DFT results

1. CaRhO (P4<sub>2</sub>/mmc, tetragonal), on the lattice of CaRhN: DFT (r2SCAN) (remark: doubtful) optical reflectance for 589 nm light 60.48 %, refractive index n (λ = 589 nm) 2.135, optical constant k at λ = 589 nm 3.432
2. Co<sub>2</sub>PtAl<sub>4</sub> (R-3m, rhombohedral), R-3m order with 50% unlike pairs: DFT (LDA) (remark: doubtful: it includes the strain energy of another functional's geometry) E − E(R-3m order, 100% unlike pairs) -35.43 meV/atom
3. Al6N5As (R3): r2SCAN0 calculated minimum direct band gap 4.396 eV
4. C28H14Cl2N4 (P-1): rev-vdW-DF2 average volume per atom 10.8 Å³/atom; vs lab value: volume 11.19 Å³/atom (274 K, diffraction)
5. ScWN3 (R3c), on the lattice of YWN3: DFT (r2SCAN) average distance from each atom to its closest neighbor 1.970 Å, mean Sc-site bond distance (CN = 6) 2.302 Å
6. Pb<sub>2</sub>Ti<sub>4</sub>O<sub>9</sub>F<sub>2</sub> (C2/m, monoclinic), +2% biaxial strain in the (010) plane: DFT (r2SCAN) longest O–X distance (X = first-shell neighbor) 2.116 Å, strain component in the direction normal to (010) -1.416 %
7. Mg<sub>3</sub>Pd<sub>4</sub>In<sub>2</sub> (P-3m1, trigonal): DFT-PBEsol (remark: without LO-TO splitting) ω<sub>max</sub>(Γ) 283 cm-1
8. RePd<sub>5</sub>Ge (P4/mmm, tetragonal): PET-OMat-S (machine-learned potential) lowest ω<sub>opt</sub>(Γ) (< 0 if imaginary) 98.03 cm-1
9. SrPbMo<sub>2</sub>O<sub>8</sub> (I-4, tetragonal): revTPSS hole effective mass (harmonic mean over directions) 2.113 mₑ
10. SrCaTi4O10 (P1), -3% biaxial strain in the (100) plane: hybrid DFT (HSE06) average volume per atom 12.5 Å³/atom
11. cubic perovskite BaSiO3 (Pm-3m): SevenNet-l3i5+D3(BJ) (machine-learned potential) average volume per atom 11.1 Å³/atom
12. Na<sub>3</sub>Mn<sub>2</sub>BiO<sub>6</sub> (C2, monoclinic), +2.25% biaxial strain in the (001) plane, other dimensions held: EV93 (remark: doubtful) hole effective mass (harmonic mean over directions) 1.886 mₑ
13. Cu<sub>2</sub>CdSnSeTe<sub>3</sub> (Cm, monoclinic), -3% uniaxial strain along [100]: DFT (r2SCAN) strain energy E<sub>s</sub> 4.963 meV/atom, σ (uniaxial, tension positive) -1.814 GPa
14. PbSi<sub>7</sub>C<sub>2</sub> (Imm2, orthorhombic): hybrid DFT (HSE06) average volume per atom 15.7 Å³/atom
15. γ-MgH<sub>2</sub>, +0.8% uniaxial strain along [010]: hybrid DFT (HSE06) lattice parameter a 4.458 Å, unit-cell edge length b 5.440 Å, cell length c 4.889 Å, density 1.474 g/cm³, average distance from each atom to its closest neighbor 1.907 Å, minimum first-shell coordination distance d<sub>min</sub> of H 1.907 Å; vs lab value: MgH2 (Pbcn): a = 4.521, b = 5.438, c = 4.934 Å (295 K, powder diffraction, on the paper's own axes); unstrained MgH2 (P42/mnm): density 1.4 g/cm³
16. Sc3YSe3S3 (R3): PBE0 calculated band gap E<sub>g</sub> 3.11 eV